Calculated properties

HSE06 hybrid DFT run on monoclinic ordered Mg0.25Hg0.25Zn0.5Te0.5Se0.5 in C2, #5 finished: longitudinal wave speed cL in a polycrystal = 3.646 km/s, speed of sound (shear waves, polycrystal) = 1.883 km/s, θD from elastic constants = 205.7 K
PET-OMat-S (machine-learned potential) run on cubic Rb3GaH6 in Fm-3m, #225 finished: longitudinal wave speed cL in a polycrystal = 3.426 km/s, speed of sound (shear waves, polycrystal) = 1.853 km/s, θD from elastic constants = 235.3 K
PET-OMAD-S (machine-learned potential) run on cubic Zr2RhZn in Fm-3m, #225 finished: longitudinal wave speed cL in a polycrystal = 4.354 km/s, speed of sound (shear waves, polycrystal) = 1.329 km/s, θD from elastic constants = 173.3 K
DFT (PBEsol) run on NiAs-type AlAs in P6_3/mmc, #194 finished: longitudinal wave speed cL in a polycrystal = 5.447 km/s, speed of sound (shear waves, polycrystal) = 2.791 km/s, θD from elastic constants = 354.8 K [experiment: AlAs (F-43m): longitudinal speed of sound = 5.7 km/s (approximate, derived from GaAs/AlAs superlattice line frequencies with elastic model, along growth axis, Raman folded acoustic phonons); AlAs (sphalerite, F-43m): Debye temperature = 417 K]
HSE06 hybrid DFT run on Cs2SiAsP in Ima2 finished: longitudinal wave speed cL in a polycrystal = 2.721 km/s, speed of sound (shear waves, polycrystal) = 1.527 km/s, θD from elastic constants = 154.5 K
r2SCAN meta-GGA run on tetragonal NbWRu6Si4 in I4/mmm, #139 finished: longitudinal wave speed cL in a polycrystal = 6.567 km/s, speed of sound (shear waves, polycrystal) = 3.443 km/s, θD from elastic constants = 484.4 K
DFT (PBEsol) run on monoclinic ordered MgSn0.5Ge0.5AsP in C2, #5 finished: longitudinal wave speed cL in a polycrystal = 4.929 km/s, speed of sound (shear waves, polycrystal) = 2.584 km/s, θD from elastic constants = 295.7 K
DFT (PBEsol) run on monoclinic ordered K1.5Na0.5N2Cl in Cm, #8 finished: longitudinal wave speed cL in a polycrystal = 4.074 km/s, speed of sound (shear waves, polycrystal) = 2.251 km/s, θD from elastic constants = 268.9 K
DFT (PBEsol) run on orthorhombic VPd2Ag in Fmmm, #69 finished: longitudinal wave speed cL in a polycrystal = 5.143 km/s, speed of sound (shear waves, polycrystal) = 2.667 km/s, θD from elastic constants = 363.3 K
DFT (PBEsol) run on Al5P2Sb3 in Imm2 finished: longitudinal wave speed cL in a polycrystal = 5.464 km/s, speed of sound (shear waves, polycrystal) = 3.053 km/s, θD from elastic constants = 344.7 K
DFT (PBEsol) run on orthorhombic Hf2ZrIn9 in Fmmm, #69 finished: longitudinal wave speed cL in a polycrystal = 4.122 km/s, speed of sound (shear waves, polycrystal) = 2.388 km/s, θD from elastic constants = 283.2 K
PET-MAD-S 1.6+D3(BJ) (machine-learned potential) run on cubic Cs2SrHgCl6 in Fm-3m, #225 finished: longitudinal wave speed cL in a polycrystal = 3.226 km/s, speed of sound (shear waves, polycrystal) = 1.585 km/s, θD from elastic constants = 165.9 K
PET-MAD-S 1.6 (machine-learned potential) run on cubic Pd7Cd in Fm-3m, #225 finished: longitudinal wave speed cL in a polycrystal = 4.334 km/s, speed of sound (shear waves, polycrystal) = 1.953 km/s, θD from elastic constants = 263.9 K
DFT (PBEsol) run on NbW2CN2 in Amm2 finished: longitudinal wave speed cL in a polycrystal = 7.160 km/s, speed of sound (shear waves, polycrystal) = 4.158 km/s, θD from elastic constants = 630.2 K
DFT-LDA run on rhombohedral AgInTe2 in R3m, #160 finished: longitudinal wave speed cL in a polycrystal = 3.195 km/s, speed of sound (shear waves, polycrystal) = 1.319 km/s, θD from elastic constants = 139.1 K [experiment: AgInTe2 (I-42d): Debye temperature = 156 K (calorimetric, low-temperature heat capacity); AgInTe2 (diamond-like, I-42d): longitudinal speed of sound = 3.159 km/s (ceramic, ultrasonic resonance interference), transverse speed of sound = 1.516 km/s (ceramic, ultrasonic resonance interference)]
DFT (PBEsol) run on Cr2CuRuNi2Ga2 in C222 (remark: not the ground state) finished: longitudinal wave speed cL in a polycrystal = 5.542 km/s, speed of sound (shear waves, polycrystal) = 2.744 km/s, θD from elastic constants = 398.6 K